Computed values

Formula & Symmetry & Case & Method & Remark & ω$_{max}$(Γ) [cm-1] & experiment \\
\hline
trigonal W$_4$S$_3$Se$_5$ & P3m1 & -2.4% biaxial strain in the (0001) plane & GFN1-xTB (tight binding) & doubtful: it relaxed to a cell whose proportions differ from the given one's by over 8%; without LO-TO splitting & 428 & - \\
In4NPAs2 & R3m & -2% uniaxial strain along [1-100] & r²SCAN & without LO-TO splitting & 506 & - \\
ZnSiN2 & I-42d & +1% biaxial strain in the (110) plane & HSE06 & without LO-TO splitting & 890 & - \\
tetragonal TaHfBa$_2$O$_6$ & P4/mmm & - & MACE-MPA-0 (machine-learned potential) & without LO-TO splitting & 583 & - \\
cubic AuScBa$_2$O$_6$ & Fm-3m & - & MACE-MPA-0 (machine-learned potential) & without LO-TO splitting & 638 & - \\
rutile GeO2 & P42/mnm & +4.5% shear strain between [001] and [100] & r²SCAN & without LO-TO splitting & 855 & unstrained GeO2 (rutile, P42/mnm): highest zone-centre phonon 870 cm⁻¹ (B2g Raman) \\
ZrTi2Se6 & R-3 & +4.5% biaxial strain in the (0001) plane & r²SCAN+D3(BJ) & without LO-TO splitting & 252 & - \\
BaIrSnO6 & P312 & - & MACE-MPA-0 (machine-learned potential) & not the ground state; without LO-TO splitting & 623 & - \\
trigonal Pt$_3$Se$_4$Te$_2$ & P3m1 & -0.8% uniaxial strain along [11-20] & rVV10 & without LO-TO splitting & 198 & - \\
tetragonal Y$_2$SiMoO$_8$ & I-4 & +1.2% biaxial strain in the (001) plane & PBEsol & without LO-TO splitting & 865 & - \\
C15 Cr$_2$Ta & - & +1% uniaxial strain along [111] & PET-OMAD-S (machine-learned potential) & without LO-TO splitting & 371 & - \\
In4Se3S & R3m & -1% uniaxial strain along [11-20] & r²SCAN+D3(BJ) & without LO-TO splitting & 270 & - \\
Zn7S2Se3Te2 & R3m & - & PBEsol & without LO-TO splitting & 323 & - \\
rhombohedral zirconium disulfide & R-3m & - & LDA & without LO-TO splitting & 326 & ZrS2 (1T trigonal, P-3m1): highest zone-centre phonon 334 cm⁻¹ (300 K, micro-Raman spectroscopy) \\
hcp silver & - & +2.25% shear strain between [11-20] and [0001] & HSE06 & without LO-TO splitting & 162 & - \\
rhombohedral ZnCd$_4$S$_4$Se & R3m & +3.6% biaxial strain in the (0001) plane, other dimensions held & PBEsol & without LO-TO splitting & 296 & - \\